Crystal, Space group, System, Method, Remark, Result, lab value
Mg2LaAs2, P-3m1, "+4.5% biaxial strain in the (0001) plane, other dimensions held", PBEsol, -, electronic density of states near the Fermi level (within about 0.2 eV) 0.466 states/eV per atom; strain-induced change in total energy 40.13 meV per atom; average in-plane stress (tensile positive) 5.463 GPa, -
Mo3CAs, Cmcm, +0.5% biaxial strain in the (001) plane, r²SCAN+SOC, -, mean atomic volume 13.7 Å^3/atom, -
strontium aluminum oxide Sr3Al2O6, R-3c, -, MS1, -, ΔH_f -2.86 eV/atom, Sr3Al2O6 (Pa-3): formation enthalpy = -844.79 kcal/mol (298 K)
intermetallic CaAuIn, Pnma, -, r2SCAN, -, longest In bond length in the first coordination shell 2.892 Å, -
open-framework Si (Si24), -, -0.8% uniaxial deformation along [001], GLLB-SC, -, directional harmonic mean hole mass ⟨1/m_h*⟩⁻¹ 0.318 m_e, unstrained Si (Fd-3m): hole mass = 0.537 m_e
indium silver cobalt antimonide In3Ag2Co2Sb3, P3m1, under 4 GPa, r2SCAN, -, lattice parameter a 4.149 Å; unit-cell parameter c 13.62 Å; calculated density 8.531 g/cc; mean nearest-neighbour (NN) spacing 2.634 Å; shortest Ag–neighbor distance in the first coordination shell 2.636 Å; longest Ag bond length in the first coordination shell 3.248 Å, -
Ni7AgCuSn3, Imm2, -, HSE06, -, computed bandgap 0.00 eV, -
cobalt arsenide Co3As, Pm-3n, -, PBEsol, -, magnetic moment 1.02 μB/atom, -
CsBiCl6, R-3m, -, GW (G₀W₀@HSE06), -, computed lowest direct bandgap 3.640 eV, -
O7Si2VZr, C2, FM spin arrangement, PBEsol, -, highest spin moment of any atom 2.497 μB, -
platinum silver fluoride PtAgF6, R-3, R-3 before relaxation, OFR2, -, electronic density of states near the Fermi level (within about 0.4 eV) 0.720 states/eV per atom, -
RbRhS2, R3m, -, PBEsol, without LO-TO splitting, highest phonon wavenumber at q = 0 (without LO–TO splitting) 325 cm^-1, -
intermetallic SrAg2Hg6, Immm, -, HSE06, -, mean atomic volume 25.8 Å^3/atom, -
AlAsBiP, Cm, -, MACE-MPA-0 (machine-learned potential), -, ΔH_f -0.12 eV/atom, -
cesium gadolinium cadmium selenide CsGdCdSe3, Cmcm, -, PBEsol, -, highest spin moment of any atom 6.892 μB, -
barium tin sulfide BaSnS3, Cmcm, -, PBEsol, without LO-TO splitting, highest phonon wavenumber at q = 0 (without LO–TO splitting) 311 cm^-1, -
Co3Pd5, P4/mmm, -3% biaxial strain in the (001) plane, PBEsol+SOC, -, magnetic moment 0.90 μB/atom, -
S7Sn4Te, P3m1, +1.5% (0001) biaxial strain, rVV10, doubtful, m_e* 0.11 m_e, -
indium gallium arsenide In2Ga3As5, Imm2, -, PBEsol, -, mean atomic volume 24.8 Å^3/atom, -
Sc9Al3O2, P-3m1, -, MACE-MPA-0 (machine-learned potential), -, bulk modulus K 75 GPa, -
barium gold phosphide BaAu2P4, Fddd, under 2 GPa, PET-OMAD-S (machine-learned potential), -, mean atomic volume 21.0 Å^3/atom, "BaAu2P4 (Fddd) at ambient pressure: volume = 22.54 Å³/atom (293 K, diffraction)"
cerium nickel phosphide CeNi2P2, I4/mmm, -0.8% (100) biaxial strain, r²SCAN-L, "doubtful: the average over energy may be far from the value at the Fermi level itself, and can even change the other way", electronic density of states near the Fermi level (within about 0.2 eV) 1.083 states/eV per atom, -
Cs4Pb4I3Cl9, Pm, "+3% biaxial strain in the (100) plane, other dimensions held", HSE06, -, computed bandgap 3.42 eV, -
manganese titanium chloride MnTiCl6, R-3, applied [11-20]–[0001] shear of +1.12%, HSE06, -, highest spin moment of any atom 4.573 μB; strain-induced change in total energy 0.210 meV per atom; shear stress σ_s 0.253 GPa, -